DFT results

PdCoIn2 (Fm-3m) by PBEsol+SOC → net moment 0.22 μB/atom
Hf2V3Pt (No. 166), ε_[0001] = +0.75%, uniaxial by HSE06 → density of states within about 0.2 eV of the Fermi level 0.602 states/eV per atom, energy relative to the unstrained cell 0.680 meV/atom, uniaxial stress, positive in tension 1.897 GPa
ZnIn2SnO6 (R3), +2.4% uniaxial strain along [0001], other dimensions held by HSE06 → calculated band gap 2.85 eV
ordered SnS0.5Te1.5 (No. 164) by r2SCAN → density of states within about 0.4 eV of the Fermi level 0.498 states/eV per atom
MnFeB2 (No. 38) by HISS → bulk modulus 149 GPa
In2Ga3NAs4 (No. 160), ε_biax = +3% in the (0001) plane by PET-OMat-S (machine-learned potential) → energy relative to the unstrained cell 15.98 meV/atom, mean in-plane stress, positive in tension 3.446 GPa
MoIr3 (No. 221) by HSE06 → density of states within about 0.2 eV of the Fermi level 0.649 states/eV per atom, mean Fermi velocity 5.283 10⁵ m/s
Hf2Ta3MoC6 (No. 164) by HSE06 (remark: doubtful: it includes the strain energy of another functional's geometry) → energy of formation -0.72 eV/atom
In6N2P2SbAs (No. 1) by LDA → density of states within about 0.4 eV of the Fermi level 0.090 states/eV per atom
RbMgP (No. 129) by PET-MAD-S 1.6 (machine-learned potential) → elastic constant C44 15.54 GPa, Poisson's ratio (Hill average) 0.205, longitudinal speed of sound in a polycrystal 4.436 km/s, transverse speed of sound in a polycrystal 2.702 km/s, elastic Debye temperature 297.1 K
LaPdHgGa2 (No. 22) by BEEF-vdW → density of states within about 0.4 eV of the Fermi level 0.648 states/eV per atom
Sc3In2YN6 (P-3m1) by PET-OMAD-S (machine-learned potential) (remark: without LO-TO splitting) → top optical phonon 619 cm-1
alpha-cristobalite SiO2 (P41212), +1% biaxial strain in the (110) plane by PET-MAD-S 1.6 (machine-learned potential) → volume 14.7 Å³/atom; vs measured: unstrained SiO2 (P41212): volume 14.36 Å³/atom (301 K, diffraction)
Mg2Zn2SSe3 (P3m1) by HSE06 → calculated band gap 2.65 eV
RbBrF (No. 139), fixed RbIF cell by HSE06 → lowest optical phonon at the zone centre (negative if imaginary) -43.39 cm⁻¹
InAl2NP2 (No. 119), shear strain of +2.25% between the [100] and [001] directions by PBEsol+D3(BJ) → calculated smallest direct gap 0.230 eV
PdGe (No. 198) by HSE06 → calculated band gap 0.00 eV
Ca4NBiTe (No. 63) by HSE06 → calculated band gap 1.34 eV
Ta3Mo5 (Cmmm) by PET-MAD-S 1.6 (machine-learned potential) → bulk modulus 182 GPa
In3GaAs3Sb (No. 6), fixed In3GaP3Sb cell by HSE06 → calculated band gap 0.19 eV
Nb3MoS8 (No. 160) by LDA → volume 17.7 Å³/atom
LaAu2Zn2 (No. 139), ε_[001] = +0.5%, uniaxial by r2SCAN+SOC → density of states within about 0.2 eV of the Fermi level 0.568 states/eV per atom
ZrMoSe4 (No. 187) by LDA → energy of formation -0.89 eV/atom
C54-TiSi2, ε_biax = -1.2% in the (001) plane by PBEsol+DMFT → largest lasting moment of a d shell in the paramagnet 0.056 μB, largest instantaneous moment of a d shell 1.640 μB, mass enhancement of the quasiparticles 1.092
La2CuGaAl6 (No. 99) by PBEsol → volume 19.7 Å³/atom
IrSn2 (No. 225) by r2SCAN → density of states within about 0.4 eV of the Fermi level 0.431 states/eV per atom
chalcopyrite CdSiP2 by r2SCAN → lattice constant a 5.693 Å, lattice constant c 10.47 Å, density 3.962 g/cm³, mean distance to the nearest neighbour 2.332 Å, shortest distance from Cd to its first shell of neighbours 2.569 Å, longest distance from Cd to its first shell of neighbours 2.569 Å; vs measured: a = 5.68, c = 10.431 Å (chalcopyrite), density 4 g/cm³ (chalcopyrite)
CdSb2 (No. 98), ε_biax = -0.75% in the (110) plane by PBEsol (remark: without LO-TO splitting) → top optical phonon 172 cm-1
MgZn2As2 (P-3m1), on the lattice of MgZn2P2 by r2SCAN → lowest optical phonon at the zone centre (negative if imaginary) 87.81 cm⁻¹
Ba2MgSe2Cl2 (No. 139), fixed Ba2MgS2Cl2 cell by r2SCAN+rVV10+SOC → calculated band gap 2.12 eV
scheelite-type BaWO4 by r2SCAN → bulk modulus 64 GPa; vs measured: bulk modulus 52 GPa (scheelite, 300 K, powder x-ray diffraction under pressure)
AgGaSeTe (No. 24) by r2SCAN → elastic Debye temperature 188.6 K